Hf2Ni2Sn (Immm, No. 71) / r²SCAN / net magnetic moment μ 0.00 μB per atom
Ca2MnTeO6 (Fm-3m, No. 225) / r2SCAN+U / formation energy per atom -2.29 eV per atom
SrBe2N2 (I4/mcm) / PBE / incompressibility 105 GPa
CsCaBi (P4/nmm, No. 129) / r²SCAN / mass per unit volume 4.63 g/cc / energy above the lowest-energy combination of other phases -128 meV/atom / E_coh 2.61 eV per atom
Cs13Fe4O17 (I4, No. 79) / r2SCAN+U / largest site-resolved magnetic moment 2.28 μB / saturation magnetisation μ_0M_s 0.16 T / magnitude of the spin polarisation of the Fermi-level density of states 100 % / E(lowest non-FM order) − E(FM) 10 meV per magnetic atom
SrEuSiO4 (P-3m1, No. 164) / r2SCAN+U, with Eu²⁺ and U = 5 eV / position of the lowest unoccupied 4f level (r2SCAN+U) 12.1 eV / highest filled 4f level in r2SCAN+U 1.6 eV
LaBe2H7 (R-3m) / r²SCAN / volume per atom 10.9 Å^3/atom
NaBaPdH3 (P63/mmc, No. 194) / PBE / volume per atom 16.4 Å^3/atom
monoclinic NaMnO2 / PBE / formation energy per atom -1.67 eV per atom
NaRaBi (P-62m) / HSE06 / calculated lowest direct bandgap 0.48 eV
CrMnP8 (P1, No. 1) / r2SCAN+rVV10 / net magnetic moment μ 0.10 μB per atom
K4Mn2SnAs4 (I-42m, No. 121) / r2SCAN+rVV10 / largest site-resolved magnetic moment 4.23 μB / saturation magnetisation μ_0M_s 0.00 T / E(lowest non-FM order) − E(FM) -75.8 meV per magnetic atom
PdSbO4 (I41md, No. 109) / r²SCAN / mass per unit volume 6.99 g/cc / energy above the lowest-energy combination of other phases -17 meV/atom / E_coh 4.05 eV per atom / Fermi-level density of states 0.12 per eV per atom
TiRhGe (F-43m) / r²SCAN / net magnetic moment μ 0.31 μB per atom
K5Te3 (I4/m, No. 87) / PBE / calculated Eg 0.17 eV
BaPd2Bi2 (P21/m, No. 11) / r²SCAN / formation energy per atom -0.70 eV per atom
1T-PdSe2 (P-3m1) / rev-vdW-DF2 / net magnetic moment μ 0.00 μB per atom
K2PbCl6 (P21/c) / r2SCAN+rVV10 / net magnetic moment μ 0.00 μB per atom
B2 FeCo (Pm-3m) / PBE / volume per atom 11.5 Å^3/atom [expt.: volume 11.66 Å³/atom (diffraction)]
TlAgCdSe2 (P-3m1) / r2SCAN+rVV10 / net magnetic moment μ 0.00 μB per atom
CsK2LiSn4 (Cmcm, No. 63) / r²SCAN / volume per atom 39.3 Å^3/atom
LiTlSr2O4 (I4/mmm, No. 139) / r²SCAN / net magnetic moment μ 0.00 μB per atom
Cs2NaGaH6 (Fm-3m, No. 225) / HSE06 / calculated Eg 2.06 eV
Cs2NaLuH6 (Fm-3m) / PBE / formation energy per atom -0.28 eV per atom